Calculated properties

Crystal, Space group, Case, Functional, Volume [Å³/atom], experiment
TaN, P-62m, -2% biaxial strain in the (0001) plane, SevenNet-0 (machine-learned potential), 11, unstrained TaN (P-62m): volume = 11.34 Å³/atom (diffraction)
silver copper antimonide Ag5CuSb2, "Pm, monoclinic", -, GGA-PBEsol, 18, -
barium calcium titanium oxide BaCaTi2O6, "I-42m, tetragonal", -, MACE-MPA-0+D3(BJ) (machine-learned potential), 12, -
zirconium oxide ZrO2, "Pca2_1, orthorhombic", under uniaxial strain of -2.4% in the [100] direction, r²SCAN, 11, unstrained ZrO2 (Pca21): volume = 11.28 Å³/atom (diffraction)
Fe3Co2 intermetallic, "Fmmm, orthorhombic", -, MEAM (force field), 11, -
Hg2SeTe, P3m1, at 8 GPa, GGA-PBEsol, 28, -
HfZrTi2O8, Pm, +2% uniaxial strain along [001], PET-OMAD-S (machine-learned potential), 18, -
ZnCd3O4, P-43m, +1.5% uniaxial strain along [001], GGA-PBE, 16, -
yttrium scandium gallium nitride YScGa2N4, "Cm, monoclinic", under an applied pressure of 6 GPa, PET-OMAD-S (machine-learned potential), 11, -
Li3W4O12, Im-3m, -, PET-OMAD-S (machine-learned potential), 12, -
copper tin zinc oxide CuSn2ZnO4, "P4mm, tetragonal", under an applied pressure of 1 GPa, PBE+D3(BJ), 14, -
Nb4NiSi, P4/mcc, -, GGA-PBE, 16, -
hafnium zirconium titanium nitride Hf2ZrTi2N5, "R3m, rhombohedral", +0.75% isotropic strain within the (0001) plane, PET-OMat-S (machine-learned potential), 11, -
AlN, F-43m, -, LDA, 10, AlN (P63mc): volume = 10.43 Å³/atom (diffraction)
SiGe, "P-6m2, hexagonal", +1.6% isotropic strain within the (0001) plane, GGA-PBE, 23, -
Li3PO4, "Pnma, orthorhombic", -, MACE-MPA-0+D3(BJ) (machine-learned potential), 10, volume = 9.85 Å³/atom (diffraction)